HSEsol predicts that Ag$_{8}$In$_{8}$SbTe$_{7}$S$_{7}$At [P1, no. 1] has a volume of 29 Å³ per atom.
r2SCAN meta-GGA gives B20 PtAl [P213] a shear modulus G of 84 GPa and a modulus of elasticity of 220 GPa.
DFT-LDA gives PdIn [Pm$\bar{3}$m, no. 221] an E$_{f}$ of -0.5 eV/atom. Experimentally, PdIn (Pm-3m) has a formation enthalpy of -122.8 kJ/mol (powder, 320 K, liquid-tin solution calorimetry).
derived from HSE06, and from the study of a defect (r²SCAN+rVV10, against HSE06's band edges) gives Ga on the Ge site (GaGe) in Cu$_{2}$Zn$_{2}$Ge$_{3}$I$_{12}$ [P$\bar{1}$, no. 2] a depth of the dopant acceptor level from the nearest band edge of 1.05 eV.